We ran DFT (PBE) on ScBi2FeO6 (R3) (-1% biaxial strain in the (0001) plane) and found that its highest spin moment of any atom is 3.928 Bohr magnetons, its strain-induced change in total energy is 2.338 meV atom⁻¹ and its direction-averaged in-plane stress σip (positive for tension) is -2.605 GPa.
We ran rev-vdW-DF2+U on VTi3O8 (Cm, no. 8) ((001) biaxial strain, ε = -3%) and found that its highest spin moment of any atom is 0.990 Bohr magnetons.
When CoSbO3 (P4mm, no. 99) ((001) biaxial strain, ε = -1.6%) is calculated with rev-vdW-DF2, the highest spin moment of any atom is 2.504 Bohr magnetons, the strain-induced change in total energy is 4.853 meV atom⁻¹ and the direction-averaged in-plane stress σip (positive for tension) is -3.853 GPa.
We ran r2SCAN meta-GGA on AuMnAg4O5 (Cmcm, no. 63) and found that its highest spin moment of any atom is 3.650 Bohr magnetons.
When Sr3BiNiO6 (C2/c) is calculated with r2SCAN meta-GGA, the highest spin moment of any atom is 1.060 Bohr magnetons.
We ran r2SCAN meta-GGA on HFeO2 (P-1, no. 2) and found that its highest spin moment of any atom is 3.778 Bohr magnetons. Measurements on HFeO2 (α (goethite), Pnma) find an ordered moment of 4 μB (for Fe).
When V6MgAs3P (P-6m2, no. 187) is calculated with DFT (PBE), the highest spin moment of any atom is 0.000 Bohr magnetons.
When SrLaFeO4 (Cmcm) is calculated with PW91 (remark: doubtful), the highest spin moment of any atom is 3.115 Bohr magnetons. In the lab, SrLaFeO4 (K2NiF4 type, I4/mmm) shows an ordered moment of 4.96 μB (single crystal, for Fe).
We ran DFT (PBEsol) on FeMg3Si2O8 (Pmc2_1, no. 26) and found that its highest spin moment of any atom is 3.572 Bohr magnetons.
When BiCoV10Sb4 (I422, no. 97) is calculated with DFT (PBE), the highest spin moment of any atom is 0.290 Bohr magnetons.
When KMnVF6 (Imma) is calculated with r2SCAN meta-GGA, the highest spin moment of any atom is 4.610 Bohr magnetons.
We ran PBEsol+U on manganese selenide (R-3m, no. 166) and found that its highest spin moment of any atom is 4.487 Bohr magnetons.
We ran DFT (PBE) on SnPtCe (Pnma, no. 62) and found that its highest spin moment of any atom is 0.330 Bohr magnetons, its DOS near EF (about ±0.4 eV) is 1.816 states/eV per atom and its spin polarization near EF is 42.23 %. Experimentally, it has an ordered moment of 0.84 μB (single crystal, for Ce, 2 K, neutron diffraction).
When cubic perovskite lanthanum cobaltite is calculated with r2SCAN meta-GGA (remark: doubtful), the highest spin moment of any atom is 1.580 Bohr magnetons.
We ran DFT (PBEsol) on CrFe3O6 (R3) (-1% biaxial strain in the (0001) plane) and found that its highest spin moment of any atom is 3.600 Bohr magnetons.
We ran DFT (PBE) on IrV3Sr2 (P6_3/mmc, no. 194) and found that its highest spin moment of any atom is 0.000 Bohr magnetons.
We ran HSE03 on VWS2Te2 (P3m1, no. 156) and found that its highest spin moment of any atom is 1.063 Bohr magnetons.
We ran r2SCAN meta-GGA on Au2MnF8 (P2_1/c, no. 14) and found that its highest spin moment of any atom is 4.520 Bohr magnetons.
We ran HSEsol on Mn2PBr (Cm, no. 8) (-1% [100] uniaxial strain) and found that its highest spin moment of any atom is 4.162 Bohr magnetons.
When copper chromium disulfide (R3m, no. 160) ((0001) biaxial strain, ε = +2%) is calculated with PBEsol+U, the highest spin moment of any atom is 3.176 Bohr magnetons. When unstrained CuCrS2 (R3m) is measured, the ordered moment is 2.37 μB (for Cr, by neutron diffraction).
When Al7Mn3Mg3 (P6_3/mmc, no. 194) is calculated with DFT (PBE), the highest spin moment of any atom is 1.870 Bohr magnetons.
When Na2MnO2F (C2/m) is calculated with PBE+U, the highest spin moment of any atom is 3.860 Bohr magnetons.
We ran PBE+U on MnAg2SiO5 (P4/nmm, no. 129) and found that its highest spin moment of any atom is 3.940 Bohr magnetons.
We ran PBE+U on MoCr6Sr4O16 (C2, no. 5) and found that its highest spin moment of any atom is 2.860 Bohr magnetons.
When VMnLiF6 (P321, no. 150) is calculated with r2SCAN meta-GGA, the highest spin moment of any atom is 4.630 Bohr magnetons.
When Fe3Mn2O8 (Cmce, no. 64) is calculated with r2SCAN meta-GGA, the highest spin moment of any atom is 4.040 Bohr magnetons.
When CrAgSeTe (R3m, no. 160) (+3% (0001) biaxial strain, out-of-plane dimension fixed) is calculated with MS2, the highest spin moment of any atom is 2.788 Bohr magnetons.
When Al2Fe2BaO7 (C2/c, no. 15) is calculated with PBE+U, the highest spin moment of any atom is 4.180 Bohr magnetons.
When MnCdO3 (I4/mcm, no. 140) is calculated with DFT (PBEsol), the highest spin moment of any atom is 2.536 Bohr magnetons.
When CeOTe (P3m1) (+1.6% biaxial strain in the (11-20) plane) is calculated with DFT (PBE), the highest spin moment of any atom is 0.157 Bohr magnetons, the strain-induced change in total energy is 1.276 meV atom⁻¹ and the direction-averaged in-plane stress σip (positive for tension) is 0.529 GPa.
We ran PBE+U on SrTlMnO3 (Cmce) and found that its highest spin moment of any atom is 3.930 Bohr magnetons.
When FeAs (Pnma) (on the lattice of FeP) is calculated with DFT (PBEsol), the highest spin moment of any atom is 0.573 Bohr magnetons. When FeAs (Pnma) is measured, the ordered moment is 0.5 μB (for Fe, taking the order as a simple spiral, at 4 K, by neutron diffraction, on a powder).